Simulation summary

| compound | symmetry | case | experiment | functional | remark | result |
|---|---|---|---|---|---|---|
| MgVO2 | R-3m | transition: either | - | HSE06 fit to orders | - | Curie-Weiss temperature from HSE06 energy mapping -1606 K |
| CuMgCrTe₃ | P2₁/m, #11 | - | - | r²SCAN+rVV10 | the magnetic order is undecided | maximum local moment m_max 3.26 Bohr magnetons; magnetisation μ0M 0.24 T; absolute value of the spin polarization at EF 80 %; energy change from FM to the most stable non-FM ordering 0.0 meV per magnetic atom |
| HfNbNi₂ | C2/m, #12 | - | - | DFT (r2SCAN) | - | E_f -0.30 eV atom⁻¹ |
| SnGe₂ | P6₃/mmc, #194 | - | - | DFT (r2SCAN) | - | E_f 0.30 eV atom⁻¹ |
| FeTa₂Te₆ | C2/m, #12 | - | - | r²SCAN+rVV10 | - | E_f -0.29 eV atom⁻¹ |
| Ti₂O₃ | Fddd, #70 | - | Ti2O3 (corundum, R-3c): band gap 0.2 eV (approximate, semiconducting phase below 390 K) | r²SCAN+U | - | computed band gap 0.46 eV |
| NdCuO3 | Pbcm | - | - | r²SCAN+U | - | theoretical density 6.39 g/cm³; energy relative to competing phases 36 meV atom⁻¹ |
| Cu₂RuO₅ | P1̄, #2 | - | - | DFT (r2SCAN) | - | average volume per atom 10.2 Å3/atom |
| CrIr2 | Cmcm | - | - | DFT (r2SCAN) | - | maximum local moment m_max 2.61 Bohr magnetons; magnetisation μ0M 0.14 T; absolute value of the spin polarization at EF 9 %; energy change from FM to the most stable non-FM ordering -175 meV per magnetic atom |
| Cr₂Cu₅Ga₃ | P2₁/m, #11 | - | - | DFT (r2SCAN) | - | E_f -0.07 eV atom⁻¹ |
| MnZrSe₃ | P3̄1m, #162 | - | - | r²SCAN+rVV10 | - | average volume per atom 22.9 Å3/atom |
| Ta₃Fe₂Si | P3̄m1, #164 | - | - | DFT (r2SCAN) | - | E_f -0.13 eV atom⁻¹ |
| Sr6C | C2/m | - | - | DFT (r2SCAN) | - | average volume per atom 48.6 Å3/atom |
| BaCaPtAs2 | C2/m | - | - | DFT (r2SCAN) | - | E_f -1.16 eV atom⁻¹ |
| Cu₃Si₃B₂ | P1̄, #2 | - | - | DFT (r2SCAN) | - | average volume per atom 12.9 Å3/atom |
| Y₂Te₂S | Cmcm, #63 | - | - | r²SCAN+rVV10 | - | magnetic moment 0.00 Bohr magnetons per atom |
| In₂SiSe₅ | P1̄, #2 | - | - | r²SCAN+rVV10 | - | E_f -0.61 eV atom⁻¹ |
| V₈MoGe | P2/m, #10 | - | - | DFT (r2SCAN) | the magnetic order is undecided | magnetic moment 0.04 Bohr magnetons per atom |
| SrTe | Cmcm | - | SrTe (Fm-3m): smallest direct gap 3.6 eV (optical spectroscopy) | hybrid DFT (HSE06) | - | computed direct band gap 2.07 eV |
| Y₂TaS₅ | R3̄m, #166 | - | - | r²SCAN+rVV10 | the magnetic order is undecided | magnetic moment 0.12 Bohr magnetons per atom |
| ZnAl₂SiN₄ | Pc, #7 | - | - | DFT (r2SCAN) | - | theoretical density 4.08 g/cm³; energy relative to competing phases 13 meV atom⁻¹; cohesive energy of the solid 5.35 eV atom⁻¹ |
| CsMoO3F | P-421m | (111) surface | - | r²SCAN+rVV10 | - | surface energy σ 0.52 J m-2 |
| K3SrV3O3H9F23 | P3 | - | - | DD-r²SCANH with spin-orbit coupling | - | computed band gap 9.87 eV |
| K₂CuMn₂(SH)S₃ | Cm, #8 | - | - | DFT (r2SCAN) | - | magnetic moment 0.00 Bohr magnetons per atom |